First-principles data

We ran RS-DDH on AgAsF4 (P4/mmm) and found that its onset energy of strong light absorption (abs. coeff. 10/μm) is 6.378 eV, its R at 589 nm is 7.952 %, its n(589 nm) is 1.786, its Im(ñ) at 589 nm is 0.000, its n(193 nm) is 2.442 and its Im(ñ) at 193 nm is 0.182.

We ran PET-MAD-S 1.6 (machine-learned potential) on bismuth tantalum oxide (BiTaO4) (I41/amd) and found that its bulk modulus B_0 is 117 GPa.

We ran r2SCAN-L on C16H11ITe (P1) (remark: doubtful: it includes the strain energy of another functional's geometry) and found that its ΔH_f is -0.01 eV/atom.

We ran DFT-r2SCAN on a two-dimensional (2D) nanosheet of tin sulfide (SnS2) and found that its hole effective mass (harmonic mean over directions) is 0.472 m_0.

When C5H8NO3PS (P21/c) (at 3 GPa) is calculated with MACE-MPA-0+D3(BJ) (machine-learned potential) (remark: doubtful: it relaxed to a cell whose proportions differ from the given one's by over 8%), the cell volume per atom is 9.2 A^3/atom. Measurements on C5H8NO3PS (P21/c) at ambient pressure find a volume of 10.47 Å³/atom (180 K, diffraction).

We ran DFT-r2SCAN on the Ni-Pd-Fe compound NiPd2Fe (P4/mmm) (+2% (001) biaxial strain) and found that its electronic density of states near the Fermi level (within about 0.2 eV) is 0.646 states/eV per atom, its mean magnitude of the group velocity on the Fermi surface is 3.380 10⁵ m/s, its degree of spin polarisation around E_F is -64.98 %, its maximum atom-resolved spin moment is 3.506 μ_B, its atomic orbital magnetic moment (most magnetic element) is 0.054 μ_B and its E_strain is 5.735 meV per atom.

When Ca2NiO3F (P4/nmm) (at the lattice parameters of Sr2NiO3F) is calculated with r2SCAN+rVV10, the magnetic moment per atom is 0.14 μB per atom.

We ran PET-MAD-S 1.6 (machine-learned potential) on Li2AgTaSe2S2 (Fmm2) and found that its cell volume per atom is 23.8 A^3/atom.

When CO2 (P42/mnm) (starting from the P42/mnm structure) is calculated with r2SCAN+rVV10 (remark: doubtful), the cell volume per atom is 13.5 A^3/atom. Experimentally, CO2 (Pa-3) has a volume of 14.82 Å³/atom (150 K, diffraction).

When hexagonal Sb2Te (strained +1.5% in shear between [11-20] and [1-100]) is calculated with DFT-r2SCAN, the computed E_g is 0.00 eV.

We ran DFT-PBEsol on Rb3KCd2Pb2 (Pm) and found that its bulk modulus B_0 is 13 GPa.

We ran SG4 on Pb6SiS8 (F-43m) and found that its average electron effective mass is 0.44 m_0.

We ran DFT-PBEsol on Ru3Ni2Co2 (R-3m) and found that its ΔH_f is 0.15 eV/atom.

When orthorhombic BeSiN2 (Pna21) (-0.75% biaxial strain in the (001) plane) is calculated with DFT-r2SCAN, the average electron effective mass is 0.47 m_0.

When the Fe-Pd compound Fe7Pd (I4/mmm) is calculated with DFT-PBEsol (remark: without LO-TO splitting), the ω_max(Γ) is 290 1/cm.

We ran HSE12s on LiNi2 (Imma) and found that its computed E_g is 0.00 eV.

When the Cu-Al compound Cu7Al (I4/mmm) is calculated with DFT-PBEsol, the electronic density of states near the Fermi level (within about 0.2 eV) is 0.278 states/eV per atom.

When C10H24P2O4 (C2/m) (+2% [001] uniaxial strain, lateral dimensions fixed) is calculated with r2SCAN+D3(BJ), the E_strain is 0.319 meV per atom and the uniaxial stress (tension positive) is 0.234 GPa.

We ran DFT-r2SCAN on zirconium palladium indium arsenide (Zr2Pd2InAs) (I-42d) and found that its elastic modulus C13 is 103.8 GPa, its elastic modulus C33 is 179.7 GPa, its elastic modulus C44 is 62.15 GPa, its Voigt-Reuss-Hill Poisson ratio ν_VRH is 0.320, its longitudinal sound speed in the polycrystalline material is 5.023 km s⁻¹ and its polycrystalline transverse sound velocity is 2.585 km s⁻¹.

We ran PET-OMat-S (machine-learned potential) on Mg2CuFeO3Se (P4/nmm) (remark: without LO-TO splitting) and found that its ω_max(Γ) is 723 1/cm.

We ran DFT-PBEsol on GdAgS2 (R-3m) and found that its bulk modulus B_0 is 77 GPa.

We ran PET-OMat-S (machine-learned potential) on Ta2GaC MAX phase and found that its ΔH_f is -0.55 eV/atom.

When stannite Cu2ZnGeSe4 (I-42m) (+2.25% biaxial strain in the (110) plane) is calculated with PET-OMat-S (machine-learned potential), the cell volume per atom is 23.2 A^3/atom. Experiment gives unstrained Cu2ZnGeSe4 (I-42m) a volume of 21.73 Å³/atom (diffraction).

When the Zr-Pd compound ZrPd8 (I4/mmm) is calculated with DFT-r2SCAN, the density is 11.24 g/cm³, the average nearest-neighbour interatomic distance is 2.790 Å, the lattice parameter along the a axis is 8.383 Å, the c-axis lattice parameter is 3.962 Å and the mean bond length between the Pd site and its 12 nearest neighbours is 2.797 Å.

We ran DFT-HSE06 on Ir3Co (Imm2) (spins up-up-down) and found that its electronic density of states near the Fermi level (within about 0.4 eV) is 0.448 states/eV per atom, its degree of spin polarisation around E_F is -0.57 % and its maximum atom-resolved spin moment is 2.407 μ_B.

We ran rVV10 on C8H10Se4 (P21) and found that its bulk modulus B_0 is 13 GPa.

We ran DFT-r2SCAN on Ga2S2Te (I41md) and found that its average electron effective mass is 0.43 m_0.

When Pt4GeS4Se (R3m) is calculated with DFT-PBEsol, the cell volume per atom is 16.3 A^3/atom.

We ran DFT (LDA) on the Sc-V compound ScV2 (P6/mmm) (+3% (0001) biaxial strain) and found that its cell volume per atom is 15.8 A^3/atom.

We ran TASK on tin oxide (SnO) (Pmn21) and found that its hole effective mass (harmonic mean over directions) is 0.736 m_0.

We ran BEEF-vdW on barium strontium oxide (BaSr3O3) (Imm2) ((001) biaxial strain, ε_∥ = +1%, ε_⊥ = 0) and found that its average electron effective mass is 0.30 m_0.

We ran PET-OMAD-S (machine-learned potential) on ZrMo2SiC4 (P3m1) and found that its elastic modulus C44 is 72.96 GPa, its Voigt-Reuss-Hill Poisson ratio ν_VRH is 0.323, its longitudinal sound speed in the polycrystalline material is 7.138 km s⁻¹, its polycrystalline transverse sound velocity is 3.648 km s⁻¹ and its θ_D from the mean sound velocity is 521.1 K.